Computed values

At the r2SCAN level, Ti4PbSiC2 in No. 187 shows a density of 6.590 g/cm³, a mean distance to the nearest neighbour of 2.310 Å, a lattice constant a of 3.139 Å, a lattice constant c of 13.31 Å and a mean distance from the Pb site to its 12 nearest neighbours of 3.078 Å.
According to WC, FeNi9Cu2 in P4/mmm (+2.4% uniaxial strain along [001]) has a net moment of 0.61 μB/atom.
At the r2SCAN level, Hf3Ta2N5 in C2/m (+2.4% biaxial strain in the (001) plane) shows a lattice constant a of 10.85 Å, a lattice constant b of 3.231 Å, a lattice constant c of 7.591 Å, a density of 13.91 g/cm³, a mean distance to the nearest neighbour of 2.208 Å and a shortest distance from Ta to its first shell of neighbours of 2.213 Å.
At the PBEsol+DMFT level, Hf2ReMn3 in No. 166 shows a largest lasting moment of a d shell in the paramagnet of 1.057 μB, a largest instantaneous moment of a d shell of 2.283 μB and a mass enhancement of the quasiparticles of 2.053.
At the GFN1-xTB (tight binding) level, InGa6As7 in No. 146 shows a volume of 24.1 Å³/atom.
According to HSE06, Ba3GeO5 in P-43m has a calculated band gap of 3.83 eV.
According to evGW0@r2SCAN, SrAg2SnS3Se in No. 1 has a calculated band gap of 1.09 eV.
According to vdW-DF-cx, VHg in No. 221 (remark: not the ground state; doubtful: it includes the strain energy of another functional's geometry) has an energy relative to the P21/m structure of 171.6 meV/atom.
According to HSE06+D3(BJ), C2H3N in No. 14 (1.5 GPa) has a calculated smallest direct gap of 8.107 eV.
At the r2SCAN level, SnCd3Se4 in No. 139 shows an energy of formation of -0.58 eV/atom.
According to PET-OMat-S (machine-learned potential), Li2MgCl4 in No. 65 has a volume of 20.0 Å³/atom.
At the MACE-MPA-0 (machine-learned potential) level, Nb2RuCo3 in No. 166 shows an energy of formation of -0.16 eV/atom.
At the BLYP level, Li3MgPd4Zn4 in No. 8 (remark: doubtful: it includes the strain energy of another functional's geometry) shows an energy of formation of -0.54 eV/atom.
At the PBEsol level, CoNi3Al2 in No. 47 (ferromagnetic alignment) shows a largest spin moment on one atom of 1.466 μB, a density of states within about 0.4 eV of the Fermi level of 0.826 states/eV per atom and a spin polarisation near the Fermi level of -44.11 %.
At the PBEsol level, AlB2N2P in No. 44 shows an energy of formation of -0.67 eV/atom.
At the PBEsol+DMFT level, LiVSe2 in No. 160 shows a largest lasting moment of a d shell in the paramagnet of 0.117 μB and a largest instantaneous moment of a d shell of 1.911 μB.
According to PBEsol+DMFT, Sc4TiMnCu6 in No. 164 has a largest lasting moment of a d shell in the paramagnet of 3.082 μB and a largest instantaneous moment of a d shell of 3.327 μB.
At the HSE06+D3 level, C8H16N2O8S2 in No. 2 (6 GPa) shows a calculated smallest direct gap of 4.320 eV.
According to PET-OMAD-S (machine-learned potential), Ag2S in Cmcm has a volume of 18.9 Å³/atom. Measurements on Ag2S (P21/c) find a volume of 18.90 Å³/atom (diffraction).
At the r2SCAN level, MgIn2GeN4 in No. 25 shows an energy of formation of -0.13 eV/atom.
At the HISS level, Sr2Ni2As2N in No. 12 shows a calculated band gap of 0.00 eV.
At the PET-OMAD-S (machine-learned potential) level, LaInCdTeSe2 in Pm shows a shear modulus (Hill average) of 11.97 GPa, a Young's modulus (Hill average) of 29.62 GPa, a Poisson's ratio (Hill average) of 0.237, a longitudinal speed of sound in a polycrystal of 2.454 km/s, a transverse speed of sound in a polycrystal of 1.440 km/s and an elastic Debye temperature of 150.9 K.
At the PBEsol level, Fe3In4 in C2/m shows a volume of 18.2 Å³/atom.
According to r2SCAN, Ru2Cu3PtAl6 in P4/mmm has an elastic constant C33 of 214.8 GPa, an elastic constant C44 of 107.5 GPa, a Poisson's ratio (Hill average) of 0.304, a longitudinal speed of sound in a polycrystal of 5.902 km/s, a transverse speed of sound in a polycrystal of 3.132 km/s and an elastic Debye temperature of 439.5 K.